Computed values

crystal, space group, system, theory, volume [Å³/atom], observed
sodium bromide, Cmcm, -, PET-OMAD-S (machine-learned potential), 28, "NaBr (Fm-3m): volume = 26.65 Å³/atom (305 K, diffraction)"
ZnNi₂O₄, Fd3̄m, -2% isotropic strain within the (111) plane, CHGNet 0.3.0 (machine-learned potential), 10, -
zinc telluride, F4̄3m, +0.5% isotropic strain within the (001) plane, PBEsol, 28, unstrained ZnTe (F-43m): volume = 28.22 Å³/atom (diffraction)
Ca₂MgPbGe₂, P4̄m2, +2.4% isotropic strain within the (110) plane, revPBE, 31, -